{"formula": "stannite Cu2HgSiTe4", "xc": "DFT (PBEsol)", "formation energy [eV/atom]": -0.1}
{"formula": "monoclinic Al3 As8 B5", "sg": "Pm, #6", "xc": "vdW-DF-cx", "remark": "doubtful: it includes the strain energy of another functional's geometry", "formation energy [eV/atom]": 0.2}
{"formula": "tetragonal As1 Li2 O6 Ta1", "sg": "P4/m, #83", "xc": "DFT (PBE)", "formation energy [eV/atom]": -2.0}
{"formula": "trigonal Cd3 S4 Se2 Zn3", "sg": "P3m1, #156", "xc": "PET-OMAD-S (machine-learned potential)", "formation energy [eV/atom]": -0.7}
{"formula": "trigonal ordered PbGe0.5Sn0.5", "sg": "P3m1, #156", "xc": "DFT (PBE)", "formation energy [eV/atom]": 0.3}
{"formula": "tetragonal ordered BaZr0.5Hf0.5O3", "sg": "P4/mmm, #123", "xc": "SevenNet-0+D3(BJ) (machine-learned potential)", "formation energy [eV/atom]": -3.4}
{"formula": "hexagonal Al1 C1 Hf1 Nb1", "sg": "P-6m2, #187", "case": "ordered, space group P-6m2, 0% unlike pairs", "xc": "MACE-MPA-0 (machine-learned potential)", "formation energy [eV/atom]": -0.6}
{"formula": "NaCl-type ScP", "xc": "r2SCAN meta-GGA", "formation energy [eV/atom]": -1.7, "experimental value": "formation enthalpy -343 kJ/mol (298 K, Knudsen effusion at 1767-2209 K)"}